cubic RuSe2, 3 GPa | GGA-PBEsol (remark: without LO-TO splitting) | maximum zone-center phonon frequency (no LO-TO splitting): 292 cm⁻¹
MoSiC2 (No. 160) | r²SCAN | formation energy: 0.22 eV per atom
CsCl-type ScCd | GGA-PBEsol | lattice parameter a: 3.486 Å | volumetric mass density: 6.171 g/cm3 | average distance from each atom to its closest neighbor: 3.019 Å | mean Cd–neighbor distance (8 nearest neighbors): 3.019 Å [lab value: a = 3.513 Å (CsCl type, 298 K)]
zincblende BeTe, (001)-plane biaxial strain: -0.8% | PBEsol on HSE06 bands + spin-orbit coupling | directionally averaged electron mobility at 300 K: 502.9 cm²/(V s) | mean electron mobility in the plane of strain at 300 K: 408.5 cm²/(V s) | electron drift mobility at 300 K, perpendicular to the strain plane: 691.7 cm²/(V s) | one-third of the trace of the hole mobility tensor at 300 K: 795.0 cm²/(V s) | mean in-plane hole mobility at 300 K (plane of strain): 821.4 cm²/(V s) | hole mobility μ⊥ at 300 K (perpendicular to the strain plane): 742.1 cm²/(V s) [lab value: unstrained BeTe (zincblende, F-43m): hole mobility 20 cm²/(V s) (298 K)]
ordered Sr0.5Ca0.5 (No. 123) | r2SCAN+rVV10 (remark: doubtful: the average over energy may be far from the value at the Fermi level itself, and can even change the other way) | D(E) averaged from about 0.4 eV below to about 0.4 eV above EF: 1.115 states/eV per atom
cubic TaC, 7.5 GPa | GGA-PBEsol | compression modulus: 378 GPa [lab value: TaC (Fm-3m) at ambient pressure: bulk modulus 330 GPa]
K4H3Br (No. 221) | GGA-PBE | atomic volume: 29.2 A^3/atom
NaCl-type LiI | GGA-PBEsol | atomic volume: 25.7 A^3/atom [lab value: volume 27.00 Å³/atom (diffraction)]
α-Al | r²SCAN | ρ(300 K): 2.1 uOhm cm [lab value: resistivity 2.7 μΩ cm (fcc, bulk)]
diamond-cubic Ge, (001)-plane biaxial strain: +0.75% | MACE-MPA-0 (machine-learned potential) | atomic volume: 23.6 A^3/atom [lab value: unstrained Ge (Fd-3m): volume 22.63 Å³/atom (298 K, diffraction)]
AlB2-type ZrB2 (No. 191), 5 GPa | GGA-PBEsol | atomic volume: 9.9 A^3/atom [lab value: ZrB2 (P6/mmm) at ambient pressure: volume 10.18 Å³/atom (diffraction)]
hexagonal La2O2S, (0001)-plane biaxial strain: +0.8% | LAK | calculated band-gap energy: 3.53 eV
BaMg2Sb2 (No. 164), 4.5 GPa | PET-OMat-S (machine-learned potential) | atomic volume: 29.9 A^3/atom [lab value: BaMg2Sb2 (P-3m1) at ambient pressure: volume 31.92 Å³/atom (diffraction)]
CaNiF3 (No. 221) | GGA-PBE | atomic volume: 13.9 A^3/atom
TaSi2C3 (P3m1) | GGA-PBE | D(E) averaged from about 0.2 eV below to about 0.2 eV above EF: 0.391 states/eV per atom
marcasite-type FeSe2 (No. 58) | GGA-PBEsol | formation energy: -0.47 eV per atom [lab value: formation enthalpy -108.7 kJ/mol (powder, 298.15 K, assessed thermochemical data)]